rock salt lanthanum phosphide [Fm$\bar{3}$m, cubic] was studied in DFT-PBE, where its volume equals 28 Å³ per atom. Experiment gives it a volume of 27.18 Å³/atom (diffraction).

Within revPBE, BeCd$_{2}$ZnSe$_{4}$ [Pm, monoclinic] is found to have a volume of 26 Å³ per atom.

Within SevenNet-l3i5 (machine-learned potential), V$_{4}$CN$_{3}$ [P3m1, trigonal] (pressure: 1.5 GPa) is found to have a volume of 11 Å³ per atom.

ordered Cd$_{0.5}$Zn$_{0.5}$S [P3m1, trigonal] (P3m1-ordered, unlike-pair fraction 25%) was studied in DFT-PBEsol, where its volume equals 22 Å³ per atom.

GaAl2BSb4 [Pmm2] was studied in DFT (LDA), where its volume equals 25 Å³ per atom.

Within DFT-PBE, germanium nitride [I$\bar{4}$3d, cubic] is found to have a volume of 12 Å³ per atom.

Within DFT (LDA), ordered Ga$_{0.2}$Al$_{0.8}$N [Imm2, orthorhombic] is found to have a volume of 10 Å³ per atom.

Within DFT-PBE, barium manganese arsenide [I4/mmm, tetragonal] (AFM stacking of FM (110) layers) is found to have a volume of 23 Å³ per atom.

NaZnAs [P4/nmm, tetragonal] was studied in DFT-PBEsol, where its volume equals 20 Å³ per atom.

Mn3Co3Ga2N2 [Pmmm] (-2% biaxial strain in the (100) plane) was studied in DFT-PBEsol, where its volume equals 10 Å³ per atom.

TaWN2 [P3m1] (+1.6% biaxial strain in the (0001) plane) was studied in PET-OMAD-S (machine-learned potential), where its volume equals 12 Å³ per atom.

Within DFT-PBEsol, Mo$_{4}$InSe$_{8}$ [F$\bar{4}$3m, cubic] is found to have a volume of 21 Å³ per atom.

ordered Ge$_{1.5}$Si$_{1.5}$N$_{4}$ [Imm2, orthorhombic] (-3% [100] uniaxial strain) was studied in DFT-PBE, where its volume equals 9 Å³ per atom.

Within PET-OMat-S (machine-learned potential), PbSnSSe [Amm2, orthorhombic] (pressure: 4 GPa) is found to have a volume of 25 Å³ per atom.

rutile-type zirconia ((001) biaxial strain, ε = +1.2%) was studied in DFT-PBE, where its volume equals 13 Å³ per atom. In experiments on unstrained ZrO2 (P21/c), the volume is 11.74 Å³/atom (diffraction).

Within DFT-PBE, CuAsF$_{4}$ [Cmmm, orthorhombic] (pressure: 8 GPa) is found to have a volume of 13 Å³ per atom.

ordered Ta$_{0.125}$Nb$_{0.875}$N [Pmm2, orthorhombic] (+1.5% [010] uniaxial strain) was studied in DFT-PBEsol, where its volume equals 11 Å³ per atom.

BaHg [Pm$\bar{3}$m, cubic] ((001) biaxial strain, ε = +2%) was studied in optB86b-vdW, where its volume equals 36 Å³ per atom.

SnZr$_{5}$N$_{8}$ [F$\bar{4}$3m, cubic] was studied in DFT-PBE, where its volume equals 14 Å³ per atom.

Within DFT (LDA), CrTaS$_{2}$Se$_{2}$ [P3m1, trigonal] ((0001) biaxial strain, ε = +1.5%) is found to have a volume of 18 Å³ per atom.

ordered Co$_{2}$Hf$_{0.5}$Zr$_{0.5}$Si$_{2}$ [Cmmm, orthorhombic] (+3% [010] uniaxial strain) was studied in MACE-MPA-0 (machine-learned potential), where its volume equals 14 Å³ per atom.

Within DFT-PBEsol, Ti$_{3}$Co$_{3}$Ge$_{2}$Si [P$\bar{6}$, hexagonal] ((0001) biaxial strain, ε = -1%) is found to have a volume of 13 Å³ per atom.

rock-salt HfC [Fm-3m] (+2% biaxial strain in the (001) plane) was studied in DFT-PBE, where its volume equals 13 Å³ per atom.

ordered Ge$_{0.125}$Si$_{0.875}$ [P3m1, trigonal] was studied in DFT-r2SCAN, where its volume equals 20 Å³ per atom.

Within DFT-PBEsol, Au$_{3}$Ag$_{2}$Cu$_{2}$In$_{2}$ [P3m1, trigonal] is found to have a volume of 17 Å³ per atom.

ordered Ga$_{0.25}$Al$_{0.75}$Sb [Cc, monoclinic] was studied in DFT-PBEsol, where its volume equals 29 Å³ per atom.

FePtNi$_{4}$ [P3m1, trigonal] ((0001) biaxial strain, ε = -1%) was studied in PET-OMat-S (machine-learned potential), where its volume equals 12 Å³ per atom.

BaSr$_{2}$Ru$_{3}$O$_{9}$ [Cmmm, orthorhombic] ((100) biaxial strain, ε = -4.5%) was studied in DFT-PBE, where its volume equals 12 Å³ per atom.

Within PET-OMAD-S (machine-learned potential), dhcp lanthanum [P6$_{3}$/mmc, hexagonal] (relaxed from P63/mmc) (remark: doubtful: it relaxed to a cell whose proportions differ from the given one's by over 8%) is found to have a volume of 34 Å³ per atom. Experiment gives it a volume of 37.42 Å³/atom (diffraction).

Within DFT (LDA), VTiCN [P4/mmm] (+2% uniaxial strain along [001]) is found to have a volume of 9 Å³ per atom.

ruthenium [Fm$\bar{3}$m, cubic] was studied in SCAN, where its volume equals 13 Å³ per atom. Experimentally, Ru (P63/mmc) has a volume of 13.57 Å³/atom (diffraction).

MnFe$_{3}$ [C2/m, monoclinic] was studied in MEAM (force field), where its volume equals 12 Å³ per atom.